Computed values

Calculations on Ti5Co11 (P4mm) with GGA-PBEsol yield a lattice constant a of 3.625 Å, a lattice constant c of 14.01 Å, a density of 8.008 g/cm³ and a mean distance to the nearest neighbour of 2.451 Å. In the lab, unstrained PtBi2 (pyrite, Pa-3) shows a density of 13.526 g/cm³ (298 K). In the lab, unstrained PtBi2 (trigonal layered, noncentrosymmetric P31m) shows a = 6.571, c = 6.171 Å (single crystal, single-crystal X-ray diffraction). Calculations on PtBi$_{2}$ (P31m, #157) (biaxially strained by -4.5% in the (0001) plane) with r²SCAN yield a lattice constant a of 6.330 Å, a lattice constant c of 6.737 Å, a density of 13.06 g/cm³, a mean distance to the nearest neighbour of 2.786 Å, a shortest distance from Bi to its first shell of neighbours of 2.765 Å and a longest distance from Bi to its first shell of neighbours of 2.836 Å. As measured, SiO2 (quartz, P3121) at ambient pressure has a = 4.9, c = 5.39 Å. As measured, SiO2 (β-quartz (low-temperature form, trigonal), P3121) at ambient pressure has a density of 2.65 g/cm³ (293 K). With LDA, we obtain for alpha-quartz SiO$_{2}$ (at 1.5 GPa) a lattice constant a of 4.806 Å, a lattice constant c of 5.327 Å, a density of 2.808 g/cm³, a mean distance to the nearest neighbour of 1.611 Å, a shortest distance from O to its first shell of neighbours of 1.611 Å and a longest distance from O to its first shell of neighbours of 1.618 Å. With PBE+U, we obtain for Pb$_{2}$CoF$_{6}$ (Cmce, #64) a lattice constant a of 17.14 Å, a lattice constant b of 5.881 Å and a lattice constant c of 5.871 Å. With GGA-PBE, we obtain for Al$_{3}$BP$_{2}$As$_{2}$ (Pmm2, #25) a lattice constant a of 3.765 Å, a lattice constant b of 3.788 Å, a lattice constant c of 11.04 Å, a density of 3.202 g/cm³ and a mean distance to the nearest neighbour of 2.306 Å. Calculations on ordered Cd$_{0.5}$Zn$_{0.5}$S (P3m1, #156) (biaxially strained by +2.4% in the (0001) plane) with GGA-PBE yield a lattice constant a of 4.098 Å, a lattice constant c of 6.509 Å, a density of 4.244 g/cm³, a mean distance to the nearest neighbour of 2.428 Å, a shortest distance from Zn to its first shell of neighbours of 2.357 Å and a longest distance from Zn to its first shell of neighbours of 2.460 Å. In experiments on La3NbO7 (Cmcm), a = 11.167, b = 7.629, c = 7.753 Å (diffraction, on the paper's own axes). With GGA-PBE, we obtain for La$_{3}$NbO$_{7}$ (Cmcm, #63) (biaxially strained by +1% in the (001) plane) a lattice constant a of 11.31 Å, a lattice constant b of 7.710 Å, a lattice constant c of 7.777 Å, a density of 6.087 g/cm³, a mean distance to the nearest neighbour of 2.177 Å and a shortest distance from La to its first shell of neighbours of 2.364 Å. With GGA-PBEsol, we obtain for Hf$_{2}$ZrNbO$_{8}$ (P$\bar{4}$m2, #115) (biaxially strained by +1.2% in the (001) plane) a lattice constant a of 3.599 Å, a lattice constant c of 10.14 Å, a density of 8.462 g/cm³, a mean distance to the nearest neighbour of 2.069 Å, a shortest distance from Zr to its first shell of neighbours of 2.082 Å and a longest distance from Zr to its first shell of neighbours of 2.082 Å. When NiPS3 (C2/m) is measured, a = 5.808, b = 10.095, c = 6.63 Å (powder X-ray diffraction, on the paper's own axes). Calculations on NiPS3 (C2/m) (+1% uniaxial strain along [100]) with PBE+D3(BJ) yield a lattice constant a of 5.806 Å, a lattice constant b of 9.935 Å, a lattice constant c of 6.447 Å, a density of 3.478 g/cm³, a mean distance to the nearest neighbour of 2.114 Å and a shortest distance from S to its first shell of neighbours of 2.039 Å. Calculations on NiAl$_{5}$ (C2/m, #12) (biaxially strained by +1.5% in the (001) plane) with r²SCAN yield a lattice constant a of 4.774 Å, a lattice constant b of 8.416 Å, a lattice constant c of 4.692 Å, a density of 3.633 g/cm³, a mean distance to the nearest neighbour of 2.699 Å and a shortest distance from Ni to its first shell of neighbours of 2.701 Å. With LDA, we obtain for In$_{2}$GaP$_{3}$ (Cm, #8) (biaxially strained by -1.5% in the (001) plane) a lattice constant a of 6.856 Å, a lattice constant b of 11.88 Å, a lattice constant c of 7.014 Å, a density of 4.824 g/cm³, a mean distance to the nearest neighbour of 2.398 Å and a shortest distance from Ga to its first shell of neighbours of 2.342 Å. With GGA-PBE, we obtain for LiAu$_{3}$ (I4/mmm, #139) (biaxially strained by +2.25% in the (001) plane) a lattice constant a of 4.098 Å, a lattice constant c of 8.139 Å, a density of 14.53 g/cm³, a mean distance to the nearest neighbour of 2.888 Å, a shortest distance from Au to its first shell of neighbours of 2.888 Å and a longest distance from Au to its first shell of neighbours of 2.898 Å. Calculations on PtCuAl4 (Cmmm) (at 12 GPa) with r²SCAN yield a lattice constant a of 5.605 Å, a lattice constant b of 8.123 Å, a lattice constant c of 4.053 Å, a density of 6.598 g/cm³, a mean distance to the nearest neighbour of 2.449 Å and a shortest distance from Pt to its first shell of neighbours of 2.467 Å. Measurements on MoTe2 (P63/mmc) find a = 3.518, c = 13.974 Å (diffraction) and a density of 7.7 g/cm³ (hexagonal, 298 K). Calculations on 2H-MoTe$_{2}$ with rVV10 yield a lattice constant a of 3.598 Å, a lattice constant c of 14.23 Å, a density of 7.310 g/cm³, a mean distance to the nearest neighbour of 2.765 Å, a shortest distance from Mo to its first shell of neighbours of 2.765 Å and a longest distance from Mo to its first shell of neighbours of 2.765 Å. With GGA-PBE, we obtain for ordered Mg$_{0.5}$Zn$_{0.5}$WO$_{4}$ (P2, #3) (at 8 GPa) a lattice constant a of 4.652 Å, a lattice constant b of 5.667 Å, a lattice constant c of 4.910 Å, a density of 7.510 g/cm³, a mean distance to the nearest neighbour of 1.877 Å and a shortest distance from Zn to its first shell of neighbours of 2.010 Å. Calculations on CoCuIn2 (P-6m2) (at 12 GPa) with GGA-PBEsol yield a lattice constant a of 2.919 Å, a lattice constant c of 8.036 Å, a density of 9.859 g/cm³, a mean distance to the nearest neighbour of 2.598 Å, a shortest distance from Cu to its first shell of neighbours of 2.673 Å and a longest distance from Cu to its first shell of neighbours of 2.919 Å.